DFT results

PbCl₂ [P6₃mc] by PBE0 => computed VBM–CBM gap 5.20 eV; vs experimental value: PbCl2 (Pnma): band gap 4.86 eV (probably a direct gap, at an unstated temperature, from optical spectra, on microcrystals embedded in NaCl)
TiSi₂O₆ [C222], (100) plane strained biaxially by -2.25%, remaining dimensions unchanged by optB88-vdW => computed lowest direct band-gap energy E_dir 4.335 eV
V₆BiSb [P6̄m2], (112̄0) biaxial strain, ε = +1% by DFT (PBE) => volume per atom 16.2 Å³/atom
RhCoAs [Pnma], +1.2% uniaxial strain along [010] by DFT (PBE) => DOS near EF (about ±0.4 eV) 0.833 states/eV per atom, spin polarization near the Fermi level -23.64 %, maximum site-projected spin moment 0.382 μB, energy relative to the unstrained structure 0.964 meV/atom, uniaxial stress σ (positive in tension) 2.038 GPa